First-principles data

1. rock salt KF, at 10 GPa: DFT (PBEsol) average electron effective mass 0.52 m0
2. BiTe (Fm-3m, cubic): GFN1-xTB (tight binding) (remark: without LO-TO splitting) highest phonon wavenumber at q = 0 (without LO–TO splitting) 159 cm^-1; vs lab value: BiTe (P-3m1): highest zone-centre phonon 128 cm⁻¹ (film, Raman at room temperature)
3. NiSbSe4 (P2/m, monoclinic), +2.25% biaxial strain in the (001) plane, other dimensions held: DFT (PBEsol) density of electronic states g(E) within roughly 0.2 eV on either side of the Fermi level 0.489 states/eV per atom, energy relative to the unstrained structure 7.564 meV per atom, mean in-plane stress σ∥ (positive = tensile) 2.533 GPa
4. Mg2CdZnS4 (I-42m, tetragonal), +1.2% biaxial strain in the (001) plane: DFT (LDA) energy relative to the unstrained structure 1.171 meV per atom, mean in-plane stress σ∥ (positive = tensile) 0.706 GPa
5. TiGeO4 (Cmmm, orthorhombic), -1.6% biaxial strain in the (001) plane: GLLB-SC calculated Eg 3.09 eV
6. Al5P4As (I-4), -2% biaxial strain in the (001) plane: DFT (PBE) calculated minimum direct band gap 1.765 eV
7. NaYBi6 (P4/mmm), at 4.5 GPa: RPBE density of electronic states g(E) within roughly 0.2 eV on either side of the Fermi level 0.450 states/eV per atom
8. TaNbO5 (Pmn21, orthorhombic), +0.75% biaxial strain in the (010) plane: DFT (PBEsol) energy relative to the unstrained structure 2.059 meV per atom, mean in-plane stress σ∥ (positive = tensile) 3.497 GPa
9. HfSiO4 (I-4m2, tetragonal), +1.5% biaxial strain in the (001) plane, other dimensions held: DFT (LDA) energy relative to the unstrained structure 6.912 meV per atom, mean in-plane stress σ∥ (positive = tensile) 6.934 GPa
10. Al3NPAs (P3m1): PET-OMAD-S (machine-learned potential) E_form -0.50 eV per atom
11. Sr2HfTiO6 (I4/m, tetragonal): DFT (LDA) volume 12.3 Å³ per atom
12. rock-salt NbC (Fm-3m): DFT (LDA) volume 10.8 Å³ per atom; vs lab value: volume 11.16 Å³/atom (diffraction)
13. ordered Sn1.5Ge1.5N4 (R3, rhombohedral): DFT (PBE) volume 13.5 Å³ per atom
14. MnNiF4 (Cmmm, orthorhombic), -2.4% uniaxial strain along [100]: PBE0 maximum atom-resolved spin moment 4.619 μB
15. PtSi (P63/mmc, hexagonal): DFT (PBE) (remark: doubtful: it includes the strain energy of another functional's geometry) E_form -0.54 eV per atom; vs lab value: PtSi (Pnma): formation enthalpy -120 kJ/mol (298.15 K)
16. InGa5N6 (P3m1, trigonal): DFT (PBEsol) average electron effective mass 0.13 m0